Calculations on OsBaAsO₆ [P312] with MACE-MPA-0 (machine-learned potential) (remark: not the ground state) yield a B_0 of 86 GPa.
Calculations on Zr₄Sn₃HfN₂ [Fmmm] with HSE06 yield a lowest zone-center optical phonon frequency (negative if imaginary) of -70.53 1/cm.
Calculations on GaAl₃Sc₄O₁₂ [P1̄] with HSE06 yield a theoretical smallest direct gap of 6.747 eV.
Calculations on Hf2V3Co [R-3m] with HSEsol yield a theoretical band gap of 0.00 eV.
Calculations on GaIn₃Zn₂O₈ [R3̄m] with PBEsol yield a volume per atom of 12.1 Å³ per atom.
With r2SCAN, we obtain for Be2ZnCdSe4 [Pm] a mean high-frequency relative permittivity of 6.073 and a static refractive index n(0) averaged over directions of 2.464.
With PBEsol, we obtain for MnNaSb [P4/nmm] (-1.5% [100] uniaxial strain) a volume per atom of 24.5 Å³ per atom.
With HSE06, we obtain for AgIn₃Au₂ [R3m] a theoretical band gap of 0.00 eV.
With MS-B86bl, we obtain for NbMoNi4Si6 [Pm] (remark: doubtful: the cell and its end members may not have kept one structure) an excess enthalpy over a mechanical mixture of R3m MoNi₂Si₃ and R3m NbNi₂Si₃ of -3.750 meV/atom.
With HSE06, we obtain for ScGa2AlN4 [Pmm2] (+1% uniaxial strain along [100]) a theoretical smallest direct gap of 3.978 eV.
With PET-OMat-S (machine-learned potential), we obtain for ZnCd₄Se₂Te₃ [R3m] (constrained to the Hg₄ZnSe₂Te₃ lattice) a lowest zone-center optical phonon frequency (negative if imaginary) of 22.61 1/cm.
Calculations on FeC₂N₂S₂ [C2/m] (+1.5% [100] uniaxial strain) with PBEsol+DMFT (remark: not the ground state) yield a largest paramagnetic-state d-shell local moment at long times of 3.768 Bohr magnetons and a largest instantaneous d-shell magnetic moment of 3.808 Bohr magnetons.
With PBEsol, we obtain for ScAuS2 [P3m1] (remark: doubtful) a mean high-frequency relative permittivity of 11.89 and a static refractive index n(0) averaged over directions of 3.448.
Calculations on CdGa4P4S [R3m] with r2SCAN yield a harmonic mean of the directional hole effective masses of 0.264 m₀.
With PBEsol, we obtain for Zn₂Hg₂STe₂Se [Pm] a formation energy per atom of -0.32 eV per atom.
Calculations on YInO3 [Pnma] (+1.5% biaxial strain in the (001) plane) with CHGNet 0.3.0+D3(BJ) (machine-learned potential) yield a lowest zone-center optical phonon frequency (negative if imaginary) of 62.51 1/cm.
Calculations on K₄IClBr₂ [I4̄] with PET-OMat-S (machine-learned potential) yield a B_0 of 9 GPa.
Calculations on Zr2InGa [P4/mmm] with LDA yield a theoretical band gap of 0.00 eV.
Calculations on SnAl₂MgO₆ [R3] ((0001) plane strained biaxially by +0.5%) with r2SCAN yield a lowest zone-center optical phonon frequency (negative if imaginary) of 222.6 1/cm, a mean high-frequency relative permittivity of 3.412, a static refractive index n(0) averaged over directions of 1.847 and a birefringence n_∥ − n_⊥ relative to the optic axis of -0.042.
Calculations on AlGa₂In₃As₆ [C222] with PBEsol yield a lowest zone-center optical phonon frequency (negative if imaginary) of 55.67 1/cm, a κ_l,avg (300 K) of 14.87 W/m·K and a direction-averaged lattice contribution to the thermal conductivity at 300 K with every element isotopically pure of 14.92 W/m·K.
Calculations on Zn₇BeS₅Se₃ [P3m1] with PET-OMat-S+D3(BJ) (machine-learned potential) (remark: without LO-TO splitting) yield an ω_max(Γ) of 588 1/cm.
With optB88-vdW, we obtain for IrHfGe [P6̄m2] a formation energy per atom of -0.71 eV per atom.
With LDA, we obtain for InSe [C2/m] (-1.5% [001] uniaxial strain) a theoretical band gap of 1.00 eV. In the lab, unstrained InSe (R3m) shows a band gap of 1.22 eV (modulated reflectance at room temperature).
Calculations on AlB2-type TiB₂ with HSEsol yield a D(E) averaged from about 0.4 eV below to about 0.4 eV above E_F of 0.116 states/eV per atom.
With PBEsol, we obtain for TiP4 [C2/m] a resistivity ρ at 300 K of 23.7 micro-ohm cm.
Calculations on Ta2Co [I4/mcm] (-1% biaxial strain in the (110) plane) with r2SCAN yield an a-axis length of 6.084 Å, a c-axis length of 4.916 Å, a calculated density of 15.37 g/cm3, a mean nearest-neighbor separation of 2.548 Å, a shortest bond length from Co to its first coordination sphere of 2.458 Å and a maximum first-shell Co–neighbour separation r_max of 2.608 Å. In experiments on unstrained Ta2Co (I4/mcm), a = 6.116, c = 4.969 Å (diffraction).
With PET-OMAD-S (machine-learned potential), we obtain for Na2InAlSeS3 [P1] a Hill-averaged shear modulus G_H of 8.53 GPa, a Young's modulus (Voigt–Reuss–Hill average) of 23.25 GPa, a maximum phonon frequency at Γ (simulation cell) of 437.5 1/cm, an excess enthalpy over a mechanical mixture of I4̄ Na₂InAlSe₄ and I4̄ Na₂InAlS₄ of 0.578 meV/atom, a Poisson's ratio (Hill) of 0.363 and a longitudinal wave speed c_L in a polycrystal of 3.625 km/s.
With DSH, we obtain for AuC₂N₃ [Cmcm] a theoretical band gap of 4.69 eV.
Calculations on delafossite GaCuO₂ [R3̄m] (pressurized to 5 GPa) with PBEsol yield a theoretical band gap of 1.06 eV. When GaCuO2 (R-3m) at ambient pressure is measured, the band gap is 2.55 eV (powder, optical absorption).
With PBEsol, we obtain for B₅N₄Sb [I4̄] a volume per atom of 7.9 Å³ per atom.
Calculations on Al₄Li₄SiGe₃ [P4̄3m] with PBEsol yield a Hill-averaged shear modulus G_H of 51.53 GPa, a Young's modulus (Voigt–Reuss–Hill average) of 121.0 GPa, a maximum phonon frequency at Γ (simulation cell) of 405.8 1/cm, an excess enthalpy over a mechanical mixture of F4̄3m LiAlGe and F4̄3m LiAlSi of -0.403 meV/atom, a Poisson's ratio (Hill) of 0.174 and a longitudinal wave speed c_L in a polycrystal of 6.568 km/s.
Calculations on B₄N₂PAs [P3m1] with HSE03 (remark: doubtful) yield a theoretical band gap of 0.21 eV.